First-principles data

r²SCAN+rVV10 run on S5SeZn6 (C222, orthorhombic) (remark: doubtful: it includes the strain energy of another functional's geometry) finished: heat of formation = -1.0 eV per atom
LDA run on HfWPtS6 (P3m1) (remark: doubtful: it includes the strain energy of another functional's geometry) finished: heat of formation = -0.9 eV per atom
TM run on Cd4S2SeTe (Pm, monoclinic) finished: atomic volume = 28 Å3/atom
PET-OMAD-S (machine-learned potential) run on Al2Pd3 (I4/mmm, tetragonal) finished: lowest Γ-point phonon frequency excluding acoustic modes (imaginary reported as negative) = 97.12 1/cm
r²SCAN+SOC run on AlGaIn2Sb4 (I-4, tetragonal) finished: heat of formation = -0.2 eV per atom
PBEsol run on TaCu3Al2 (P4/mmm) finished: heat of formation = -0.2 eV per atom
PBEsol run on Al4Au5Hf (P4/mmm, tetragonal) finished: calculated Eg = 0.0 eV
HSE06 run on aluminum nitride (AlN) (F-43m, cubic) finished: calculated Eg (direct) = 5.568 eV [experiment: AlN (F-43m): smallest direct gap = 5.93 eV (film, spectroscopic ellipsometry)]
HSE06+D3(BJ) run on S4VW (Amm2, orthorhombic) (remark: doubtful) finished: bulk elastic modulus = 70 GPa
PET-MAD-S 1.6 (machine-learned potential) run on Sr2MgSb2 (Cmc21), -1.6% uniaxial strain along [001] finished: energy difference ΔE with respect to the unstrained lattice = 0.722 meV per atom, uniaxial normal stress (compression negative) = -0.413 GPa
PBEsol run on LiRbS2Zn (C2/c, monoclinic), biaxially strained by +4.5% in the (100) plane finished: calculated Eg (direct) = 2.378 eV
HSE06 run on PPdSc (P-62m, hexagonal) finished: N(E) within ~0.2 eV of EF = 0.111 states/eV per atom
LDA run on TlSbF6 (R-3) finished: mean electronic dielectric constant ε∞ = 2.542, zero-frequency electronic refractive index (directional average) = 1.595, extraordinary minus ordinary refractive index = 0.021
PET-MAD-S 1.6 (machine-learned potential) run on Mo3N4Ru (P-3m1, trigonal) (remark: doubtful: the cell is unstable against strain in DFT) finished: C44 = 136.3 GPa, νH = 0.316, longitudinal acoustic velocity (polycrystalline average) = 6.702 km/s, isotropic aggregate VS = 3.477 km/s, Debye temperature derived from elastic moduli = 539.2 K
PET-OMat-S (machine-learned potential) run on Al2SbAs (P-4m2), 1 + 1 superlattice finished: bulk elastic modulus = 57 GPa
PET-OMAD-S (machine-learned potential) run on Nb2Ru3Ti (P4/mmm, tetragonal) finished: C44 = 72.26 GPa, νH = 0.366, longitudinal acoustic velocity (polycrystalline average) = 5.685 km/s, isotropic aggregate VS = 2.611 km/s, Debye temperature derived from elastic moduli = 355.3 K